First-principles data

We ran PBEsol with spin–orbit coupling on MoPt2 [Immm] and found that its unscreened plasma frequency is 5.6 eV, its root-mean-square Fermi velocity is 0.54 ×10⁶ m/s, its ω_log is 17 meV, its ħω̄_2 is 19 meV, its EPC constant λ × second moment of the phonon energy ⟨ω²⟩ is 150 meV² and its energy below which phonons contribute 50% of the EPC constant λ is 18 meV.

When YGe2 [Cmmm] is calculated with r²SCAN, the unscreened plasma frequency is 3.6 eV, the root-mean-square Fermi velocity is 0.63 ×10⁶ m/s, the total DOS at the Fermi level (both spins) is 0.27 per eV per atom, the electron-phonon coupling strength is 0.60, the electron–phonon transport coupling constant λtr is 0.66 and the phonon energy ħω where cumulative λtr(ω) reaches λtr/2 is 9.8 meV.

We ran PBEsol with spin–orbit coupling on La4Sb3 [I-43d] and found that its unscreened plasma frequency is 2.0 eV, its root-mean-square Fermi velocity is 0.20 ×10⁶ m/s, its total DOS at the Fermi level (both spins) is 1.17 per eV per atom, its electron-phonon coupling strength is 0.55, its electron–phonon transport coupling constant λtr is 0.57 and its phonon energy ħω where cumulative λtr(ω) reaches λtr/2 is 9.9 meV.

When Au₂Ca [Imma] is calculated with PBEsol with spin–orbit coupling, the a-axis plasma energy is 5.8 eV, the ωp (E ∥ b) is 4.5 eV and the plasma energy along the c axis is 5.0 eV.

When WTa₃ [Immm] is calculated with r²SCAN, the a-axis plasma energy is 7.9 eV, the ωp (E ∥ b) is 6.8 eV and the plasma energy along the c axis is 5.7 eV.

We ran r²SCAN on Al₄Ta₂Zr [I4/mmm] and found that its unscreened plasma frequency is 2.2 eV, its root-mean-square Fermi velocity is 0.39 ×10⁶ m/s, its ω_log is 18 meV, its ħω̄_2 is 22 meV, its EPC constant λ × second moment of the phonon energy ⟨ω²⟩ is 85 meV² and its energy below which phonons contribute 50% of the EPC constant λ is 16 meV.

We ran r²SCAN on Sn₂Zn₂Ba [P4/nmm] and found that its a-axis plasma energy is 5.6 eV and its plasma energy along the c axis is 2.0 eV.

When PdTe2 [P-3m1] is calculated with r²SCAN, the unscreened plasma frequency is 5.3 eV, the root-mean-square Fermi velocity is 0.75 ×10⁶ m/s, the ω_log is 9.7 meV, the ħω̄_2 is 12 meV, the EPC constant λ × second moment of the phonon energy ⟨ω²⟩ is 77 meV² and the energy below which phonons contribute 50% of the EPC constant λ is 10 meV. When it is measured, the plasma energy is 4.5 eV (roughly, in the basal plane, at a low temperature, from the optical conductivity's spectral weight, on a single crystal).

We ran PBEsol with spin–orbit coupling on Heusler AlHfCu₂ [Fm3̄m] and found that its unscreened plasma frequency is 5.7 eV, its root-mean-square Fermi velocity is 0.76 ×10⁶ m/s, its ω_log is 12 meV, its ħω̄_2 is 16 meV, its EPC constant λ × second moment of the phonon energy ⟨ω²⟩ is 91 meV² and its energy below which phonons contribute 50% of the EPC constant λ is 10 meV.

We ran r²SCAN on La2Mg4NiCu [Amm2] and found that its a-axis plasma energy is 2.7 eV, its ωp (E ∥ b) is 3.7 eV and its plasma energy along the c axis is 2.3 eV.

When IrSrP [P2₁3] is calculated with r²SCAN, the unscreened plasma frequency is 2.6 eV, the root-mean-square Fermi velocity is 0.51 ×10⁶ m/s, the ω_log is 18 meV, the ħω̄_2 is 26 meV, the EPC constant λ × second moment of the phonon energy ⟨ω²⟩ is 170 meV² and the energy below which phonons contribute 50% of the EPC constant λ is 17 meV.

We ran r²SCAN on Pd₁₅P₂ [R3̄] and found that its unscreened plasma frequency is 3.0 eV, its root-mean-square Fermi velocity is 0.40 ×10⁶ m/s, its ω_log is 11 meV, its ħω̄_2 is 16 meV, its EPC constant λ × second moment of the phonon energy ⟨ω²⟩ is 39 meV² and its energy below which phonons contribute 50% of the EPC constant λ is 11 meV.

When rock-salt TaC [Fm-3m] is calculated with r²SCAN, the unscreened plasma frequency is 8.4 eV, the root-mean-square Fermi velocity is 1.01 ×10⁶ m/s, the ω_log is 20 meV, the ħω̄_2 is 36 meV, the EPC constant λ × second moment of the phonon energy ⟨ω²⟩ is 1200 meV² and the energy below which phonons contribute 50% of the EPC constant λ is 15 meV. Experiment gives it a plasma energy of 7.9 eV (fit to optical phase data).

We ran PBEsol with spin–orbit coupling on ZrHf₂N [Cmmm] and found that its a-axis plasma energy is 2.9 eV, its ωp (E ∥ b) is 3.5 eV and its plasma energy along the c axis is 4.2 eV.

When Sc2CoAl4Ge2 [I4/mmm] is calculated with r²SCAN, the a-axis plasma energy is 3.5 eV and the plasma energy along the c axis is 1.9 eV.

When MgEr₂Ge₂ [P4/mbm] is calculated with r²SCAN, the a-axis plasma energy is 2.5 eV and the plasma energy along the c axis is 3.4 eV.

We ran r²SCAN on InRh₄MgSc₂ [P4/mmm] and found that its a-axis plasma energy is 4.3 eV and its plasma energy along the c axis is 4.4 eV.

We ran r²SCAN on Ti₅Ge₃ [P6₃/mcm] and found that its unscreened plasma frequency is 2.4 eV, its root-mean-square Fermi velocity is 0.27 ×10⁶ m/s, its ω_log is 22 meV, its ħω̄_2 is 25 meV, its EPC constant λ × second moment of the phonon energy ⟨ω²⟩ is 160 meV² and its energy below which phonons contribute 50% of the EPC constant λ is 22 meV.

When Ag₂SrSi₂ [I4/mmm] is calculated with r²SCAN, the a-axis plasma energy is 5.0 eV and the plasma energy along the c axis is 6.0 eV.

We ran r²SCAN on Heusler AlTaNi₂ and found that its unscreened plasma frequency is 4.2 eV, its root-mean-square Fermi velocity is 0.42 ×10⁶ m/s, its total DOS at the Fermi level (both spins) is 0.50 per eV per atom, its electron-phonon coupling strength is 0.86, its electron–phonon transport coupling constant λtr is 0.97 and its phonon energy ħω where cumulative λtr(ω) reaches λtr/2 is 7.7 meV.

We ran r²SCAN on Ca2PtGe3 [P6/mmm] and found that its a-axis plasma energy is 3.0 eV and its plasma energy along the c axis is 3.9 eV.

When Zn₂IrMn [I4/mmm] is calculated with GGA-PBEsol, the Drude plasma energy ħω_p in the majority-spin channel is 4.9 eV, the density of states at the Fermi energy in the majority spin channel is 0.17 per eV per atom, the λ (majority spin) is 0.26, the spin-resolved λtr for the majority channel is 0.25, the spin-resolved plasma frequency (minority channel) is 3.7 eV and the density of states at the Fermi energy in the minority spin channel is 0.32 per eV per atom.

When BiAg₃Se₄ [I4̄2m] is calculated with PBEsol with spin–orbit coupling, the a-axis plasma energy is 2.5 eV and the plasma energy along the c axis is 2.1 eV.

When Ga₄Ca [C2/m] is calculated with r²SCAN, the unscreened plasma frequency is 3.3 eV, the root-mean-square Fermi velocity is 0.74 ×10⁶ m/s, the ω_log is 10 meV, the ħω̄_2 is 14 meV, the EPC constant λ × second moment of the phonon energy ⟨ω²⟩ is 75 meV² and the energy below which phonons contribute 50% of the EPC constant λ is 9.4 meV.

We ran r²SCAN on Zn₃IrSc₃Ge₂ [P6̄2m] and found that its unscreened plasma frequency is 3.2 eV, its root-mean-square Fermi velocity is 0.36 ×10⁶ m/s, its total DOS at the Fermi level (both spins) is 0.49 per eV per atom, its electron-phonon coupling strength is 0.46, its electron–phonon transport coupling constant λtr is 0.48 and its phonon energy ħω where cumulative λtr(ω) reaches λtr/2 is 15 meV.

When CrB-type AlHf [Cmcm] is calculated with PBEsol with spin–orbit coupling, the a-axis plasma energy is 6.2 eV, the ωp (E ∥ b) is 3.3 eV and the plasma energy along the c axis is 3.6 eV.

We ran r²SCAN on In₂Ca₄N [I4₁/amd] and found that its a-axis plasma energy is 3.0 eV and its plasma energy along the c axis is 1.5 eV.

When PdHf₂Sb₃ [P4̄m2] is calculated with PBEsol with spin–orbit coupling, the unscreened plasma frequency is 3.7 eV, the root-mean-square Fermi velocity is 0.49 ×10⁶ m/s, the ω_log is 11 meV, the ħω̄_2 is 13 meV, the EPC constant λ × second moment of the phonon energy ⟨ω²⟩ is 88 meV² and the energy below which phonons contribute 50% of the EPC constant λ is 11 meV.

We ran r²SCAN on NbTe3 [Cmcm] and found that its a-axis plasma energy is 4.3 eV, its ωp (E ∥ b) is 1.2 eV and its plasma energy along the c axis is 2.8 eV.

When Ni₃MgB₂ [P6₄22] is calculated with r²SCAN, the unscreened plasma frequency is 1.7 eV, the root-mean-square Fermi velocity is 0.26 ×10⁶ m/s, the ω_log is 29 meV, the ħω̄_2 is 42 meV, the EPC constant λ × second moment of the phonon energy ⟨ω²⟩ is 170 meV² and the energy below which phonons contribute 50% of the EPC constant λ is 27 meV.

We ran PBEsol with spin–orbit coupling on Mg2RhAu [P4/mmm] and found that its unscreened plasma frequency is 5.0 eV, its root-mean-square Fermi velocity is 0.72 ×10⁶ m/s, its total DOS at the Fermi level (both spins) is 0.29 per eV per atom, its electron-phonon coupling strength is 0.16, its electron–phonon transport coupling constant λtr is 0.17 and its phonon energy ħω where cumulative λtr(ω) reaches λtr/2 is 9.2 meV.

We ran r²SCAN on CoZr₆As₂ [P6̄2m] and found that its unscreened plasma frequency is 3.3 eV, its root-mean-square Fermi velocity is 0.33 ×10⁶ m/s, its ω_log is 16 meV, its ħω̄_2 is 18 meV, its EPC constant λ × second moment of the phonon energy ⟨ω²⟩ is 170 meV² and its energy below which phonons contribute 50% of the EPC constant λ is 16 meV.